Simulation summary

the potassium copper selenide K5CuSe3 (space group P-62m) was studied in PBEsol, where its lattice parameter along the a axis equals 8.640 Å, its lattice constant c equals 4.837 Å, its calculated density equals 2.634 g/cm3, its mean nearest-neighbour (NN) spacing equals 2.861 Å, its minimum first-shell coordination distance d_min of Se equals 2.392 Å and its longest Se bond length in the first coordination shell equals 2.392 Å. Within HSE06@PBE, the magnesium cadmium sulfide MgCdS2 (space group P3m1) is found to have a calculated bandgap energy of 2.84 eV. Within PBEsol, the scandium bismuth oxide ScBiO3 (space group Cc) (-1.2% biaxial strain in the (100) plane) is found to have a volume of 13.3 A^3/atom. Measurements on unstrained ScBiO3 (C2) find a volume of 13.73 Å³/atom (diffraction). the cobalt nickel silicide CoNi2Si6 (space group I4/mmm) (+6.75% shear strain between [001] and [100]) was studied in PBE, where its D(E) averaged from about 0.2 eV below to about 0.2 eV above EF equals 0.188 states/eV per atom, its E_strain equals 18.72 meV atom⁻¹ and its shear component of the stress tensor equals 6.682 GPa.